Calculated properties

Formula  Space group  Method  Volume [Å³/atom]  experiment
Cs2K2Ni3F10  I4/mmm  r2SCAN+rVV10  14.7  -
BeCoRhO4  P4122  r²SCAN  8.8  -
fcc La  Fm-3m  r2SCAN+rVV10  35.6  volume 37.13 Å³/atom (diffraction)
TlAgZn7Be7S16  Cm  r2SCANh  17.9  -